Simulation summary

Task: estimate the GGA-PBE result for the (010) facet of CdNa₂Cl₄ (space group Pbam) (11.8 Å thick layer).
Answer: ionization energy 7.05 eV

Q: What does Stillinger-Weber (force field) give for Cd4SSe3 (space group Cm)?
A: The volume is 26.9 Å³/atom.

Q: What does GGA-PBE give for Be9Mg2Ga (space group P-62m) (remark: doubtful: it includes the strain energy of another functional's geometry)?
A: The energy of mixing from Be3Mg and Be3Ga in the P-6m2 structure is -57.59 meV/atom.

Q: What does PET-MAD-S 1.6 (machine-learned potential) give for a Si-for-Sb substitution (SiSb) (site 3 of 4) in AlIn₅As₂Sb₄ (space group P3m1) (1 in every 16 substituted)?
A: The substitution energy is 0.94 eV.

Q: What does GGA-PBE give for the (11-20) facet of WC-type niobium mononitride (8.9 Å thick layer)?
A: The surface energy is 2.88 J/m2.

Task: estimate the HSE result for Al₃GaO₆ (space group R-3).
Answer: theoretical band gap 6.80 eV
Measurements on Al3GaO6 (alloy, R-3c) find a band gap of 7.88 eV (film, XPS energy-loss onset).

Task: estimate the GGA-PBEsol result for Ni₄MgO₅ (space group R-3m).
Answer: density of states within about 0.4 eV of the Fermi level 0.608 states/eV per atom, spin polarisation near the Fermi level -21.73 % and largest spin moment on one atom 1.390 μB

Q: What does GGA-PBE give for a neutral vacant Ga site (VGa) in hexagonal gallium(III) nitride (supercell of 36 atoms, under nitrogen-rich conditions)?
A: The formation energy is 6.00 eV.

Task: estimate the r²SCAN0 result for an ultrathin sheet of antimony(III) selenide (space group Pnma) (N = 2 layers).
Answer: ionization energy 5.72 eV
When Sb2Se3 (orthorhombic, Pbnm setting, Pnma) is measured, the ionisation energy is 5.13 eV ((100) face, XPS valence band edge and secondary electron cut-off).

Task: estimate the HSE result for SnSSe (space group Cm).
Answer: theoretical band gap 1.43 eV
Measurements on SnSSe (alloy, P-3m1) find a band gap of 1.59 eV (nanostructure, diffuse reflectance).

Task: estimate the SCAN result for wurtzite zinc(II) sulfide (space group P6₃mc).
Answer: theoretical band gap 2.73 eV
In experiments on ZnS (P63mc), the band gap is 3.91 eV (2H, 2 K, gap at Gamma).

Task: estimate the GGA-PBE result for a neutral vacant Hf site (VHf) (site 2 of 2) in TiHf₃C₄ (space group R-3m) (calculated in a cell of 32 atoms).
Answer: density of states within about 0.4 eV of the Fermi level 0.301 states/eV per atom